Calculated properties

- RhPb$_{2}$(101) surface in No. 140, 6.6 Å thin film: DFT-PBEsol work function Φ 4.08 eV
- Mn$_{2}$PtNi(110) surface in No. 47, 8.3 Å thin film: DFT (LDA) (remark: doubtful) work function Φ 5.61 eV
- 3R-niobium(IV) sulfide in No. 160, isolated sheet, 5-layer slab: DFT (LDA) work function Φ 6.34 eV
- cobalt disilicide, (110)-oriented film, roughly 11 Å in thickness, outermost Si sites occupied by Cu: DFT-PBEsol work function Φ 4.71 eV
- Ni$_{2}$GeSi(010) surface in No. 11, 6.7 Å thin film: DFT (LDA) work function Φ 4.71 eV
- HfSeTe, Cl$_{\mathrm{Te}}$ center in a sheet, Cl doping level: 8.33%: DFT-PBEsol (remark: doubtful) work function Φ 4.75 eV
- AlCu$_{3}$, (111)-oriented film, approximately 8 Å thick: optB88-vdW work function Φ 4.87 eV
- diiron trioxide(10$\bar{1}$1) surface in No. 167, 7.8 Å thin film: DFT-PBEsol work function Φ 5.18 eV; vs experiment: Fe2O3 (γ, spinel type, Fd-3m): work function 3.9 eV
- Hg$_{3}$Se$_{2}$Te(010) surface in No. 44, 20.4 Å thin film: PBE+D3(BJ) work function Φ 5.10 eV
- TiTaC$_{2}$(11$\bar{2}$0) surface in No. 166, 6.2 Å thin film: WC work function Φ 3.87 eV
- PdNiSi$_{2}$(010) surface in No. 11, 8.5 Å thin film: DFT-PBEsol work function Φ 4.80 eV
- Nb$_{2}$SSe$_{3}$, isolated sheet: r2SCAN+rVV10 work function Φ 5.77 eV
- fcc nickel(111) surface, 16.3 Å thin film: DFT-PBE work function Φ 5.05 eV; vs experiment: work function 5.24 eV (single crystal, (111) face, recommended from several methods)
- TiMoSi$_{2}$(100) surface in No. 31, 3.9 Å thin film: DFT-PBE work function Φ 4.45 eV
- rock-salt ScS in Fm-3m, (110) surface, 7.3 Å film: DFT-PBEsol work function Φ 3.21 eV
- MgPb, (100)-oriented film, ca. 11 Å thick, in the ordered crystal's own setting, outermost Mg sites occupied by In: DFT-PBEsol work function Φ 3.99 eV
- niobium monophosphide(110) surface in No. 109, 4.7 Å thin film: DFT-PBEsol work function Φ 4.70 eV
- ZrRuP in Pnma, (010) surface, 7.7 Å film: vdW-DF-C09 work function Φ 3.96 eV
- rock-salt lanthanum monoantimonide(001) surface, 19.4 Å thin film: DFT-PBE work function Φ 4.03 eV
- MnCoPtNi, (110)-oriented film, ca. 8 Å thick, in the ordered crystal's own setting, outermost Mn sites occupied by W: AM05 work function Φ 4.94 eV
- ZrTe2 in P-3m1, sheet, 1 layer: DFT-PBE work function Φ 4.80 eV
- WP2 in Cmc21, (010) surface, 11.2 Å film: DFT-PBE work function Φ 4.91 eV
- manganese selenophosphate in No. 12, isolated sheet, layer number N = 1: DFT (LDA) work function Φ 5.06 eV
- δ′-NbN in P63/mmc, (10-10) surface, 5.1 Å film: DFT-PBE work function Φ 3.40 eV; vs experiment: NbN (phase not stated): work function 3.92 eV
- carbon in No. 166, isolated sheet, 3-layer slab: r2SCAN+rVV10 (remark: doubtful) work function Φ 4.33 eV; vs experiment: C (graphene, P63/mmc): work function 4.6 eV (monolayer)
- ZnSiS3, sheet: PBE+D3(BJ) (remark: doubtful) work function Φ 6.35 eV
- ReCoB, (100)-oriented film, roughly 8 Å in thickness, outermost Co sites occupied by Au: DFT (LDA) work function Φ 5.41 eV
- LaIr2As2 in P4/nmm, (110) surface, 8.7 Å film: PW91 work function Φ 4.00 eV
- NbW$_{2}$Mo$_{2}$(010) surface in No. 69, 4.5 Å thin film: DFT-PBEsol work function Φ 4.54 eV
- SbGaSe$_{2}$Te in No. 160, isolated sheet, 3-layer slab: PBE+D3(BJ) (remark: doubtful) work function Φ 4.15 eV
- IrPtSi$_{2}$(010) surface in No. 26, 12.0 Å thin film: DFT-PBEsol work function Φ 4.76 eV
- GeBi$_{2}$Se$_{2}$Te$_{2}$ in No. 160, isolated sheet, 2-layer slab: r2SCAN+rVV10 (remark: doubtful) work function Φ 4.12 eV